DFT results

We ran DFT (PBE) on hexagonal Pd4GeSi (P-6, hexagonal) and found that its atomic volume is 14.9 Å^3/atom.
We ran DFT (PBE) on NiTi2 (Fm-3m) and found that its atomic volume is 16.6 Å^3/atom. As measured, NiTi2 (Fd-3m) has a volume of 15.11 Å³/atom (diffraction).
When tetragonal RbZn2AsS (I-4m2, tetragonal) is calculated with PET-MAD-S 1.6 (machine-learned potential), the atomic volume is 26.7 Å^3/atom.
When A15 niobium-germanium is calculated with PET-OMat-S (machine-learned potential), the atomic volume is 17.3 Å^3/atom. In experiments on it, the volume is 17.25 Å³/atom (diffraction).
We ran r2SCAN meta-GGA on hexagonal beryllium sulfide (BeS) (P63/mmc, hexagonal) and found that its atomic volume is 12.4 Å^3/atom.
We ran DFT (PBE) on beta-germanium nitride and found that its atomic volume is 12.7 Å^3/atom.
When tetragonal IrRh2Sn (I4/mmm, tetragonal) (under uniaxial strain of +1.2% in the [001] direction) is calculated with DFT (PBEsol), the atomic volume is 15.1 Å^3/atom.
When tetragonal copper indium oxide (CuInO2) (P4mm, tetragonal) (at 8 GPa) is calculated with PBE+D4, the atomic volume is 11.3 Å^3/atom. In the lab, CuInO2 (R-3m) at ambient pressure shows a volume of 13.60 Å³/atom (diffraction).